Simulation summary

At the vdW-DF2 level, Ca$_6$Sb$_3$Br$_2$Cl [P31m] (in the Ca$_6$As$_3$Br$_2$Cl lattice) shows a calculated smallest direct gap of 1.314 eV. At the WC level, cotunnite-type SrH$_2$ [Pnma] ((001)-plane biaxial strain: -1.2%) shows a calculated smallest direct gap of 3.721 eV. At the HSE06 hybrid DFT level, β-Y2Si2O7 [C2/m] shows a calculated smallest direct gap of 6.532 eV. At the revPBE level, LuAlLa$_2$O$_6$ [P3m1] shows a calculated smallest direct gap of 2.592 eV. At the WC level, wurtzite AlSb ((0001)-plane biaxial strain: +0.8%) shows a calculated smallest direct gap of 0.836 eV. As measured, unstrained AlSb (zincblende, F-43m) has a smallest direct gap of 2.32 eV (77 K, optical). At the HSE03 level, HfTiO4 [R-3m] shows a calculated smallest direct gap of 3.055 eV. According to r2SCAN meta-GGA, Ti$_2$Sc$_2$O$_7$ [C2/m] (uniaxial strain ε = +0.75% along [100]) has a calculated smallest direct gap of 4.306 eV. At the r2SCAN meta-GGA level, a sheet of SnGeSe2 (remark: doubtful: it relaxed to a cell whose proportions differ from the given one's by over 8%) shows a calculated smallest direct gap of 1.897 eV. According to HSE06+D3(BJ), stannite GaZn$_2$CuS$_4$ (uniaxial strain ε = +2% along [001]) has a calculated smallest direct gap of 2.662 eV. According to HSE06@PBE, B$_2$NAs [Cmm2] has a calculated smallest direct gap of 1.263 eV. According to HSE06@PBE, ordered CdS$_{0.75}$Se$_{0.25}$ [P3m1] has a calculated smallest direct gap of 1.683 eV. At the HSE06@PBE level, quartz (SiO$_2$) [P3$_2$21] ((0001)-plane biaxial strain: -1.5%) shows a calculated smallest direct gap of 7.895 eV. As measured, unstrained SiO2 (P42/mnm) has an optical gap of 8.75 eV (single crystal, 290 K, optical absorption threshold).